[GW (G0W0 from LDA)] diamond cubic Si: calculated band gap = 1.1 eV [measured: band gap 1.12 eV (cubic, 298 K)]
[HSE06@PBE] BeZnS2 (P3m1), +1% uniaxial strain along [0001]: calculated band gap = 4.2 eV
[r2SCAN meta-GGA] AlB2-type ScB2: calculated band gap = 0.0 eV [measured: band gap 0 eV (a metal, no gap)]
[GW (G0W0 from PBE)] 3C-SiC (F-43m), +2% uniaxial strain along [110]: calculated band gap = 2.0 eV [measured: unstrained SiC (3C, F-43m): band gap 2.36 eV (300 K)]
[DFT-LDA] Pd2Si (Fm-3m): calculated band gap = 0.0 eV [measured: Pd2Si (P-62m): band gap 0 eV (a metal, no gap)]
[WC] zinc-blende CdTe: calculated band gap = 0.6 eV [measured: band gap 1.45 eV (298 K)]
[PBEsol+D3(BJ)] ordered AlP0.5Sb0.5 (P-4m2, #115), uniaxial strain ε = -1.2% along [110]: calculated band gap = 0.4 eV
[GW (G0W0 from PBE)] zinc-blende BeSe (F-43m), +1.5% uniaxial strain along [111], other dimensions held: calculated band gap = 3.7 eV [measured: unstrained BeSe (F-43m): band gap 4.0 eV]
[DFT-LDA] α-AlH3, under 4.5 GPa pressure: calculated band gap = 2.5 eV [measured: AlH3 (R-3c) at ambient pressure: optical gap 3.72 eV (powder, UV-vis diffuse reflectance absorption edge)]
[HSE06 hybrid DFT] Li2SiN2 (I4/mmm), on the lattice of Li2CN2: calculated band gap = 1.5 eV
[LDA (VWN)+SOC] Heusler ZrAu2In (Fm-3m, #225): calculated band gap = 0.0 eV
[r2SCAN meta-GGA] NbTiCN (P3m1): calculated band gap = 0.0 eV
[PBE0] zinc-blende GaSb: calculated band gap = 1.6 eV [measured: band gap 0.7 eV (ZnS type, 298 K)]
[DFT (PBE)] sphalerite ZnTe, (001) biaxial strain, ε = -1.5%: calculated band gap = 1.1 eV [measured: unstrained ZnTe (F-43m): band gap 2.26 eV]
[HSE06@PBE] ordered Ga0.5Al0.5N (R-3m, #166), (11-20) biaxial strain, ε = +2%: calculated band gap = 3.2 eV
[GW (G0W0 from PBE)] sphalerite (ZnS): calculated band gap = 3.4 eV [measured: band gap 3.6 eV (sphalerite, at Γ)]
[HSE06@PBE] ordered In0.5Al0.5P (P3m1, #156), (0001) biaxial strain, ε = +1.6%: calculated band gap = 2.2 eV [measured: In0.5Al0.5P (zincblende random alloy, F-43m): smallest direct gap 2.6 eV (film, low-temperature optical absorption)]
[r2SCANh] ordered Sc0.5In0.5N (P-4m2, #115): calculated band gap = 2.3 eV
[HSE06@PBE] ZrSiC2 (P3m1), +2.4% uniaxial strain along [11-20]: calculated band gap = 1.7 eV
[DFT (PBE)] PbMg2N2 (P-3m1), on the lattice of CaMg2N2 (remark: doubtful: the gap is so narrow that the bands may be crossed or inverted): calculated band gap = 0.1 eV
[PBE+D3(BJ)] fluorite-type SrCl2, under biaxial strain of +3% in the (001) plane, other dimensions fixed: calculated band gap = 5.0 eV [measured: unstrained SrCl2 (Fm-3m): band gap 7.5 eV]
[LDA (VWN)] LaTe (P6_3/mmc, #194): calculated band gap = 0.0 eV [measured: LaTe (NaCl type, Fm-3m): band gap 0 eV (a metal, no gap)]
[GW (G0W0 from PBE)] LiHF2 (R-3m, #166): calculated band gap = 12.7 eV
[GW (G0W0 from PBE)] ordered Mg0.5Hg0.5S (P-4m2, #115), (001) biaxial strain, ε = -2%: calculated band gap = 2.0 eV
[PBE+D3(BJ)] AlBAs2 (P-4m2, #115), (001) biaxial strain, ε = +2%: calculated band gap = 0.7 eV
[r2SCAN+rVV10] ordered Mg0.5Zn0.5O (P4/mmm, #123): calculated band gap = 2.3 eV [measured: Mg0.5Zn0.5O (alloy): band gap 4.5 eV (film)]
[PBE0@PBE] ZrPtGe (F-43m, #216), (111) biaxial strain, ε = -1%: calculated band gap = 2.0 eV
[PBE+D3(BJ)] rock-salt CaS (Fm-3m, #225), under 1 GPa pressure: calculated band gap = 2.2 eV [measured: CaS (NaCl type, Fm-3m) at ambient pressure: band gap 4.43 eV (single crystal, 2 K, indirect, X conduction band to Gamma valence band)]
[DFT (PBEsol)] Cd2ZnS3 (P3m1, #156): calculated band gap = 1.1 eV
[rSCAN] TiNbN2 (P-6m2, #187): calculated band gap = 0.0 eV
[DFT (PBEsol)] fluorite-type CoSi2 (Fm-3m), +1.5% uniaxial strain along [001]: calculated band gap = 0.0 eV
[DFT-LDA] wurtzite BP, under 3 GPa pressure: calculated band gap = 0.7 eV [measured: BP (F-43m) at ambient pressure: band gap 2.0 eV (298 K)]